{"formula": "SnSe2", "case": "sheet, +0.5% biaxial strain in its plane", "xc": "PBE", "electron affinity [eV]": 5.3}
{"formula": "Mg3PAs", "sg": "Pmm2", "case": "+1% biaxial strain in the (001) plane", "xc": "r2SCAN", "calculated smallest direct gap [eV]": 1.738}
{"formula": "ordered In0.6Ga0.2Al0.2N", "sg": "R3m", "xc": "r2SCAN", "hole mass (harmonic mean over directions) [m_e]": 0.248}
{"formula": "wurtzite Si0.5Ge0.5", "sg": "P63mc", "case": "-3% uniaxial strain along [11-20]", "xc": "vdW-DF-C09", "lowest optical phonon at the zone centre (negative if imaginary) [cm⁻¹]": 60.41}
{"formula": "ZrTi5N6", "sg": "C2/m", "case": "+1.2% uniaxial strain along [010]", "xc": "PBEsol", "lattice constant a [Å]": 13.16, "lattice constant b [Å]": 3.055, "lattice constant c [Å]": 6.017, "density [g/cm³]": 5.848, "mean distance to the nearest neighbour [Å]": 2.084, "shortest distance from Zr to its first shell of neighbours [Å]": 2.189}
{"formula": "epsilon-iron monosilicide", "case": "+2% biaxial strain in the (111) plane, other dimensions held", "xc": "PBEsol", "mean distance to the nearest neighbour [Å]": 2.291, "shortest distance from Fe to its first shell of neighbours [Å]": 2.270, "longest distance from Fe to its first shell of neighbours [Å]": 2.768}
{"formula": "titanium orthosilicate", "sg": "P2", "xc": "MACE-MPA-0+D3(BJ) (machine-learned potential)", "lowest optical phonon at the zone centre (negative if imaginary) [cm⁻¹]": 45.43}
{"formula": "Pd3Au3Al2", "sg": "R-3m", "case": "on the lattice of Pd3Au3Sn2", "xc": "PBE", "mean distance to the nearest neighbour [Å]": 2.668, "mean distance from the Al site to its 10 nearest neighbours [Å]": 2.852}
{"formula": "WSnO4", "sg": "P4/mmm", "case": "+2.4% biaxial strain in the (110) plane, other dimensions held", "xc": "PBE", "remark": "doubtful", "energy relative to the unstrained cell [meV/atom]": 19.10}
{"formula": "arsenic telluride", "case": "two-dimensional crystal", "xc": "PBE+D3(BJ)", "electron affinity [eV]": 4.0}
{"formula": "FeCu3", "sg": "P4/mmm", "xc": "PBEsol", "density of states within about 0.4 eV of the Fermi level [states/eV per atom]": 1.023, "largest spin moment on one atom [μB]": 2.676}
{"formula": "indium monosulfide", "case": "two-dimensional crystal", "xc": "HSEsol", "ionization energy [eV]": 7.0}
{"formula": "ordered Ge0.5Si2.5N4", "sg": "Pm", "xc": "r2SCAN", "lattice constant a [Å]": 7.659, "lattice constant b [Å]": 2.934, "lattice constant c [Å]": 7.685, "density [g/cm³]": 3.603, "mean distance to the nearest neighbour [Å]": 1.736, "β of the conventional cell [°]": 119.8}
{"formula": "ordered MoS0.25Se1.75", "sg": "Pm", "case": "+0.75% biaxial strain in the (001) plane", "xc": "rev-vdW-DF2", "hole mass (harmonic mean over directions) [m_e]": 0.922, "energy relative to the unstrained cell [meV/atom]": 1.399, "mean in-plane stress, positive in tension [GPa]": 1.597}
{"formula": "MgCdZnSe3", "sg": "P3m1", "xc": "WC", "energy of formation [eV/atom]": -0.8}
{"formula": "HfGe", "sg": "P-3m1", "observed": "HfGe (Pnma): band gap 0 eV (metallic, no gap)", "xc": "SCAN", "calculated band gap [eV]": 0.0}
{"formula": "Zr3Co8Al", "sg": "R3m", "case": "-3.6% uniaxial strain along [0001]", "xc": "PBE", "remark": "doubtful", "net moment [μB/atom]": 0.4}
{"formula": "ordered CoRuGe0.5Si1.5", "sg": "Pm", "xc": "LAK", "net moment [μB/atom]": 0.3}
{"formula": "rock-salt vanadium carbide", "sg": "Fm-3m", "case": "+0.8% biaxial strain in the (001) plane", "xc": "PBE", "density of states within about 0.2 eV of the Fermi level [states/eV per atom]": 0.585, "mean Fermi velocity [10⁵ m/s]": 4.528, "energy relative to the unstrained cell [meV/atom]": 2.622, "mean in-plane stress, positive in tension [GPa]": 5.450}
{"formula": "Mg4GdZn8", "sg": "C2/m", "xc": "PBE+U", "largest spin moment on one atom [μB]": 6.980}
{"formula": "strontium oxide", "sg": "P4/nmm", "observed": "SrO (phase not stated): smallest direct gap 5.79 eV (2 K, at X)", "xc": "PBEsol", "calculated smallest direct gap [eV]": 3.222}
{"formula": "ordered GaSe0.5S0.5", "sg": "P-6m2", "xc": "r²SCAN+rVV10", "remark": "doubtful", "mean electron mass [m_e]": 0.20}
{"formula": "PbHgSe2", "sg": "R-3m", "case": "at 1 GPa", "xc": "MACE-MPA-0 (machine-learned potential)", "volume [Å³/atom]": 26}
{"formula": "TiSiC2", "sg": "P63mc", "xc": "PBEsol", "mean electron mass [m_e]": 0.36}
{"formula": "manganese selenide", "sg": "P63/mmc", "case": "at 8 GPa", "xc": "PET-OMat-S (machine-learned potential)", "remark": "not the ground state", "lowest optical phonon at the zone centre (negative if imaginary) [cm⁻¹]": 162.6}
{"formula": "Cs4As3Cl3", "sg": "Cm", "xc": "r2SCAN", "lattice constant a [Å]": 10.37, "lattice constant b [Å]": 9.024, "lattice constant c [Å]": 9.523, "density [g/cm³]": 3.388, "mean distance to the nearest neighbour [Å]": 3.069, "β of the conventional cell [°]": 108.3}
{"formula": "Ba2F2ClI", "sg": "P4mm", "xc": "PBEsol", "lattice constant a [Å]": 4.406, "lattice constant c [Å]": 8.087, "density [g/cm³]": 5.025, "mean distance to the nearest neighbour [Å]": 2.868, "shortest distance from I to its first shell of neighbours [Å]": 3.534, "longest distance from I to its first shell of neighbours [Å]": 4.544}
{"formula": "ordered Hf0.5Zr0.5O2", "sg": "P21", "case": "+1.2% biaxial strain in the (010) plane", "xc": "PBE0@PBE", "calculated band gap [eV]": 6.4}
{"formula": "Pt3NiSi4", "sg": "Pm", "case": "+2% biaxial strain in the (001) plane", "xc": "PET-OMAD-S (machine-learned potential)", "energy relative to the unstrained cell [meV/atom]": 9.120, "mean in-plane stress, positive in tension [GPa]": 5.029}
{"formula": "iron monoboride", "sg": "Pnma", "case": "-4.5% uniaxial strain along [100]", "observed": "unstrained FeB (Pnma): band gap 0 eV (a metal, no gap)", "xc": "PBE", "calculated band gap [eV]": 0.0}
{"formula": "ordered ScGa0.5Al0.5O3", "sg": "R3", "xc": "PBEsol", "elastic Debye temperature [K]": 683.9}
{"formula": "rock-salt LaTe", "sg": "Fm-3m", "observed": "volume 33.11 Å³/atom (diffraction)", "xc": "r2SCAN", "volume [Å³/atom]": 34}